crystal; symmetry; system; theory; result; measured
cubic Ni4GeSi7; P-43m, cubic; -; r2SCAN; bulk modulus 156 GPa; -
cubic Cu4TiSe4; P-43m, cubic; temperature: 300, bands: hse06, carriers: electrons, doping: 19; AMSET without the carriers' screening of phonons (r2SCAN's bands fitted to HSE06's, with spin-orbit coupling); "mobility of electrons at 300 K by AMSET 17 cm²/(V s); mobility of electrons at 300 K by AMSET along the second-best axis 17 cm²/(V s); share of polar phonons in the pure crystal's scattering of electrons at 300 K 71 %; rate at which polar phonons scatter electrons in the pure crystal at 300 K 25.9 per ps; mobility with 10¹⁹ electrons per cm³ at 300 K by AMSET 9 cm²/(V s); conductivity with 10¹⁹ electrons per cm³ at 300 K by AMSET 15 S/cm"; -
trigonal NaSrCu2Sb2(0001); P-3m1, trigonal; -; r2SCAN+rVV10; work function 2.89 eV; -
monoclinic K4Ag2InAlAs4; C2/m, monoclinic; -; r2SCAN; "density 4.29 g/cm³; energy above competing phases 31 meV/atom; cohesive energy 2.75 eV/atom"; -
rhombohedral K2PdPt3S6; R-3m, rhombohedral; -; optB86b-vdW; "density 5.88 g/cm³; energy above competing phases 25 meV/atom"; -
tetragonal HgAl2SiAs4; I-42m, tetragonal; temperature: 300, grain: 50; HSE06; "lattice thermal conductivity in its best direction at 300 K by the Boltzmann equation in HSE06 9.03 W/(m K); mean lattice thermal conductivity with one isotope of each element at 300 K by the Boltzmann equation in HSE06 8.74 W/(m K); share of the heat-carrying phonons' scattering that is by four-phonon collisions at 300 K by the Boltzmann equation in HSE06 17.3 %; free path beyond which half of the heat is carried at 300 K by the Boltzmann equation in HSE06 115.1 nm; lattice thermal conductivity along a at 300 K by the Boltzmann equation in HSE06 9.03 W/(m K); lattice thermal conductivity along b at 300 K by the Boltzmann equation in HSE06 9.03 W/(m K)"; -
Au2Zn3; P-3m1; -; r2SCAN+rVV10; highest plasma frequency of any direction 7.97 eV; -
T2-MgAl2C2; -; -; HSE06; calculated least direct gap 3.84 eV; -
gamma-Cu3Sn; -; -; r2SCAN; volume 14.1 Å³/atom; Cu3Sn (Cmcm): volume 14.28 Å³/atom (293 K, diffraction)
cubic Li5Be12Al12; I-43m, cubic; -; r2SCAN; net moment 0.00 μB/atom; -
tetragonal Cd2TeS; P-4m2, tetragonal; -; r2SCAN; energy of formation -0.65 eV/atom; -
MgCoB4; Cmmm; spin-orbit: if heavy; isotropic Eliashberg theory in r2SCAN; superconducting temperature by isotropic Eliashberg theory 0.0 K; -
rhombohedral Rb3KLi2Fe2F12; R3m, rhombohedral; -; r2SCAN, at 300 K with vibrations; volume at 300 K with vibrations by r2SCAN 14.49 Å³ per atom; -
trigonal SrZnGaSi5As2; P-3m1, trigonal; -; r2SCAN; "density 3.93 g/cm³; energy above competing phases 39 meV/atom; cohesive energy 3.88 eV/atom"; -
NiAs-type MgTe; P6_3/mmc, hexagonal; -; r2SCAN's bands fitted to HSE06's (with spin-orbit coupling); band gap of the bands used, in HSE06 with spin-orbit coupling 1.24 eV; -
orthorhombic NbWSi4N8; Pmma, orthorhombic; -; r2SCAN; "density 5.59 g/cm³; cohesive energy 6.22 eV/atom; states at Fermi level 0.14 per eV per atom"; -